DFT results

formula  symmetry  system  theory  remark  result  experimental value
PbSnSb2  P-6m2  (11-20) surface, 10.3 Å film  DFT-LDA  -  surface energy 0.40 J/m²  -
WSi₂  -  (001) film, about 8 Å thick, with As for the outermost Si  DFT (PBEsol)  -  work function 4.85 eV  -
La2PbSnO6  R-3  -  PBE+D3(BJ)  -  calculated widest gap near the Fermi level 2.587 eV; calculated gap between filled and empty levels 2.587 eV  -
Fe2CoNi  I4/mmm  -  DFT (PBE)  without LO-TO splitting  top optical phonon 288 cm⁻¹  -
tetragonal ordered Hf₀.₅Zr₀.₅C  P4/nmm  (100) slab, 6.6 Å film  DFT (PBEsol)  -  mean distance to the nearest neighbour 2.168 Å; distance between the film's outermost nuclei 4.720 Å; shortest distance between two atoms 2.150 Å  -
rhombohedral ordered In₀.₅Al₀.₅As₀.₅Sb₀.₅  R3m  -  PBE+D3(BJ)  doubtful  density of states within about 0.2 eV of the Fermi level 0.034 states/eV per atom  -
orthorhombic Pt₃Ru₅  Pmm2  Au on the Pt site (site 3 of 3), 16.7% Au  AM05  -  density of states within about 0.4 eV of the Fermi level 1.173 states/eV per atom  -
monoclinic ordered Mg₀.₂₅Zn₀.₇₅O  Cm  (010) slab, 6.5 Å film  DFT (PBEsol)  -  calculated band gap 1.82 eV  Mg0.25Zn0.75O (alloy, wurtzite, P63mc): band gap = 3.8 eV (film, 300 K, optical absorption)